Computed values

Compound, Symmetry, Case, Method, Remark, Maximum zone-center phonon frequency (no LO-TO splitting) [cm⁻¹], lab value
NiCu3Ag2, "P-3m1, #164", -, hybrid DFT (HSE06), without LO-TO splitting, 253, -
TaNbP2, Pmm2, -0.75% biaxial strain in the (010) plane, DFT-PBEsol, without LO-TO splitting, 406, -
Nb4TiMo, "P-3m1, #164", -, DFT-PBEsol, without LO-TO splitting, 249, -
4H-SiC, P63mc, -, DFT (r2SCAN), without LO-TO splitting, 928, "SiC (3-layer polytype, F-43m): highest zone-centre phonon = 795 cm⁻¹ (Raman)"
Cd3In2GaP3Se3, "Cm, #8", at 3 GPa, hybrid DFT (HSE06), without LO-TO splitting, 372, -
SrPt3Si2, "P6/mmm, #191", -, PET-MAD-S 1.6 (machine-learned potential), without LO-TO splitting, 362, -
YSn, "Cmcm, #63", -, DFT-PBEsol, without LO-TO splitting, 180, -
I, "P2/c, #13", +1% (001) biaxial strain, DFT (LDA), without LO-TO splitting, 153, unstrained I (Cmce): highest zone-centre phonon = 189.7 cm⁻¹ (Raman spectroscopy)
Hf2Pb, "I4/mcm, #140", -, PET-OMat-S (machine-learned potential), without LO-TO splitting, 198, -
Pt3CuAl2, "P3m1, #156", +1.2% (0001) biaxial strain, EAM (force field), doubtful: it relaxed to a cell whose proportions differ from the given one's by over 8%; without LO-TO splitting, 273, -
Pt6InGe, "I-42m, #121", -, DFT-PBEsol, without LO-TO splitting, 211, -
B3 ZnO, -, "ε = +2.4% along [001], all other strain components zero", PET-OMAD-S (machine-learned potential), without LO-TO splitting, 368, "ZnO (P63mc): highest zone-centre phonon = 552 cm⁻¹ (the silent B1 mode, at 10 K, by inelastic neutron scattering, on a single crystal)"